trigonal Ga2AlPAs2 (space group P3m1) by GW (G0W0 from PBE) → calculated smallest direct gap 1.599 eV
monoclinic Pb6SeTe5 (space group P2/m), +1.5% [100]/[001] shear strain by PBEsol → calculated smallest direct gap 0.435 eV
orthorhombic Ga2B2N3As (space group Pmm2), P = 2 GPa by rev-vdW-DF2 → calculated smallest direct gap 1.312 eV
α-quartz GeO2 (space group P3_121) by HSE06@PBE → calculated smallest direct gap 5.131 eV; vs expt.: band gap = 6.6 eV (hexagonal, quartz type)
Sb2SeTe2, isolated sheet, under an in-plane biaxial strain of +0.5% by WC → calculated smallest direct gap 0.847 eV
tetragonal Sr2AlTaO6 (space group P4/mmm) by HSE06@PBE → calculated smallest direct gap 3.593 eV
tetragonal Ca2ZrTiO4S2 (space group I4mm), constrained to the Pb2ZrTiO4S2 lattice by HSE06 → calculated smallest direct gap 3.403 eV
Ge3SSeTe (space group P3m1) by HSE06 (remark: doubtful: the step to a band edge, which was taken from another method's bands, may not hold here) → calculated smallest direct gap 0.687 eV
hexagonal InGaS2 (space group P-6m2), constrained to the InGaSe2 lattice by PBE+D3(BJ) → calculated smallest direct gap 0.540 eV
YGa2AlN4 (space group P-42m) by PBE → calculated smallest direct gap 2.039 eV
trigonal Mo2SSe3 (space group P3m1) by HSE06 → calculated smallest direct gap 1.374 eV
trigonal In3GaSe3S (space group P3m1), -3% biaxial strain parallel to (0001) by PBE+D3 → calculated smallest direct gap 0.987 eV
rhombohedral Zn2SSe (space group R3m), under uniaxial strain of +2.4% in the [0001] direction by PBE0@PBE → calculated smallest direct gap 3.158 eV
orthorhombic HfGeSi2O8 (space group Cmm2) by GW (G0W0 from PBEsol) → calculated smallest direct gap 4.932 eV
GaAl4As5 (space group R3m) by PBEsol → calculated smallest direct gap 1.230 eV
4H-SiC (space group P6_3mc), +3% biaxial strain parallel to (0001) by PBE → calculated smallest direct gap 3.205 eV; vs expt.: unstrained SiC (3C, F-43m): smallest direct gap = 6.0 eV (298 K)
trigonal As2O3 (space group P-3m1) by revTPSS → calculated smallest direct gap 1.562 eV; vs expt.: As2O3 (monoclinic, P21/c): band gap = 4.0 eV
MgGeN2 (space group P21/c), -2% biaxial strain in the (010) plane by PBE → calculated smallest direct gap 2.230 eV; vs expt.: MgGeN2 (Pna21): band gap = 4.28 eV (film, optical transmittance)
monoclinic HfGeSiO6 (space group P2) by PBEsol → calculated smallest direct gap 4.626 eV
wurtzite CdSe (space group P6_3mc), -2.4% biaxial strain parallel to (0001) by HSE06 → calculated smallest direct gap 1.130 eV; vs expt.: unstrained CdSe (P63mc): band gap = 1.75 eV (298 K)
trigonal Na2Li2TeSe3 (space group P3m1), P = 1 GPa by HSE06 → calculated smallest direct gap 0.859 eV
tetragonal Cu2CN2 (space group I4/mmm) by GW (G0W0 from PBE) → calculated smallest direct gap 1.868 eV
monoclinic PbGa2O4 (space group Cc) by PBE0@PBE → calculated smallest direct gap 5.527 eV
trigonal GaAl3N4 (space group P3m1), +1.6% [0001] uniaxial strain, lateral dimensions fixed by GW (G0W0 from PBE) → calculated smallest direct gap 4.611 eV; vs expt.: GaAl3N4 (alloy, P63mc): band gap = 5.2 eV (film, doped, 295 K, photoluminescence)